| compound | space group | case | expt. | method | remark | result |
|---|---|---|---|---|---|---|
| rhombohedral AuCrO2(11-20) slab | R-3m, no. 166 | d_slab = 6.1 Å | - | DFT (PBE) | - | IP 4.34 eV |
| WSSe | - | neutral S-on-W antisite in a sheet, 36-atom cell | - | DFT (PBE) | doubtful | electron affinity (EA) 4.27 eV |
| Mg4Si3GeN8 | P1 | - | - | DFT (PBE) | - | E_f -0.97 eV atom⁻¹ |
| Ga2NAs | P3m1 | (11-20) surface, 3.6 Å film | - | r2SCAN meta-GGA | - | IP 5.54 eV |
| HfTaPtSe6 | Cm | sheet, 1 layer | - | PBE+D3(BJ) | - | workfunction 4.57 eV |
| rhombohedral ZrTaCN | R3m, no. 160 | - | - | vdW-DF2 | - | density of electronic states g(E) within roughly 0.4 eV on either side of the Fermi level 0.308 states/eV per atom |
| tetragonal Ge2SiN4 | I-42d, no. 122 | neutral Si on the Ge site, 28-atom simulation cell | - | r2SCAN meta-GGA | - | mean outward NN displacement Δr around the defect -0.092 Å; maximum displacement of a host atom from its unrelaxed position 0.095 Å |
| rocksalt hafnium(III) nitride | - | - | - | WC | - | density of electronic states g(E) within roughly 0.4 eV on either side of the Fermi level 0.312 states/eV per atom |
| CdHg3Zn2Te6 | P3m1 | neutral Te vacancy (site 6 of 6), 36-atom cell, from the pure elements | - | DFT (PBEsol) | - | formation energy 1.23 eV |
| TaNbP2 | Pc | - | - | DFT (PBEsol) | - | E_f -1.07 eV atom⁻¹ |
| Fe2S3O12 | R-3 | Al substituting for Fe (site 2 of 2), 1 in 4 | - | DFT (PBEsol) | - | theoretical maximum gap around the Fermi energy 0.955 eV; theoretical energy gap between occupied and unoccupied states 0.955 eV |
| NaTaO3 | R-3 | - | - | r2SCAN meta-GGA | doubtful | orientationally averaged effective hole mass (harmonic average) 2.363 m₀ |
| AgInSn | P3m1 | - | - | r2SCAN meta-GGA | - | density of electronic states g(E) within roughly 0.2 eV on either side of the Fermi level 0.360 states/eV per atom; average Fermi velocity 10.68 10⁵ m/s |
| monoclinic yttrium orthoniobate(100) slab | P21, no. 4 | d_slab = 10.4 Å | bulk YNbO4 (monoclinic fergusonite, C2/c): band gap = 4.56 eV (powder, 300 K, diffuse reflectance) | DFT (PBE) | - | theoretical bandgap 2.87 eV |
| TaIrCo2 | P4/mmm | Ag substituting for Ir, 1 in 8 | - | DFT (PBEsol) | - | density of electronic states g(E) within roughly 0.4 eV on either side of the Fermi level 0.896 states/eV per atom |
| InGaAlSb3 | Imm2 | (100) surface, 11.1 Å film | - | PBEsol+D3 | - | IP 4.49 eV |
| orthorhombic BaSrZrTiO6 | Pmmm, no. 47 | - | - | DFT (PBE) | - | theoretical bandgap 2.31 eV |
| CrB-type strontium monosilicide(001) slab | - | d_slab = 6.1 Å | - | r2SCAN+rVV10 | - | theoretical bandgap 0.00 eV |
| Hf2TiC3 | P-3m1 | - | - | PET-OMat-S (machine-learned potential) | - | lowest q = 0 optical phonon frequency ν_opt (minus sign if imaginary) 116.9 cm-1 |
| HfTaB2 | P4/mmm | - | - | DFT (PBEsol) | - | density of electronic states g(E) within roughly 0.2 eV on either side of the Fermi level 0.311 states/eV per atom; average Fermi velocity 7.799 10⁵ m/s |
| hexagonal carborundum(10-10) slab | P63/mmc, no. 194 | d_slab = 9.9 Å | SiC (hexagonal, P63mc): mean surface energy = 3 J/m² | MACE-MPA-0 (machine-learned potential) | - | surface energy γ 1.65 J/m^2 |
| matlockite-type SrFBr(100) slab | P4/nmm, no. 129 | d_slab = 8.4 Å | - | DFT (PBEsol) | - | surface energy γ 0.46 J/m^2 |
| Al2TeSe | - | neutral Te vacancy in a sheet, 36-atom supercell, referenced to the pure elements | - | MACE-MPA-0+D3(BJ) (machine-learned potential) | - | formation energy 1.78 eV |
| In2Ga4ScAlO12 | P1 | - | - | DFT (PBEsol) | - | D_calc 5.551 g/cm3; average nearest-neighbor distance 1.888 Å; a-axis length 6.314 Å; lattice constant b 6.527 Å; cell parameter along the c axis 6.717 Å; Al–neighbour distance averaged over the 6 closest atoms 1.964 Å |
| trigonal TiSnSi2O8 | P3m1, no. 156 | - | - | WC | - | orientationally averaged effective hole mass (harmonic average) 1.684 m₀ |
| cubic Ca3CTe | Pm-3m, no. 221 | - | - | DFT (PBE) | - | E_f -0.58 eV atom⁻¹ |
| skutterudite LaRu4P12 | - | Ru-site Mn, 1 out of 8 | - | r2SCAN meta-GGA | - | a-axis length 8.088 Å; mean dopant-site bond length (CN = 6) 2.383 Å; change in cell volume per atom 0.104 % |
| monoclinic In3Al2GaAs3Sb3 | Cm, no. 8 | In-site Ge (site 2 of 2), x_Ge = 11.1% | - | r2SCAN meta-GGA | - | density of electronic states g(E) within roughly 0.4 eV on either side of the Fermi level 0.108 states/eV per atom |
| cubic perovskite RbMnF3 | Pm-3m | Cr substituting for Mn, 1 in 8 | - | DFT-LDA | - | a-axis length 4.132 Å; mean dopant-site bond length (CN = 6) 2.031 Å; change in cell volume per atom -0.459 % |
| cubic manganese disulphide(001) slab | Pa-3, no. 205 | d_slab = 10.9 Å | - | r2SCAN meta-GGA | - | density of electronic states g(E) within roughly 0.2 eV on either side of the Fermi level 0.202 states/eV per atom; spin polarization around the Fermi energy -88.84 %; largest atomic spin magnetic moment 3.218 Bohr magnetons |
| orthorhombic Ti2Zr3N5 | Immm, no. 71 | - | - | DFT (PBEsol) | - | D_calc 6.716 g/cm3; average nearest-neighbor distance 2.171 Å; a-axis length 3.123 Å; lattice constant b 4.451 Å; cell parameter along the c axis 15.63 Å; Ti–neighbour distance averaged over the 6 closest atoms 2.171 Å |
| orthorhombic GeSc2SeS3 | Imm2, no. 44 | - | - | PET-OMAD-S (machine-learned potential) | - | Voigt–Reuss–Hill shear modulus 39.38 GPa; isotropic Young's modulus in the Voigt–Reuss–Hill (VRH) scheme 97.95 GPa; highest Γ-point phonon frequency of the simulation cell 305.6 cm-1; Poisson's ratio ν_H in the Hill approximation 0.244; aggregate compressional wave velocity V_P 5.467 km/s; polycrystalline shear wave velocity 3.183 km/s |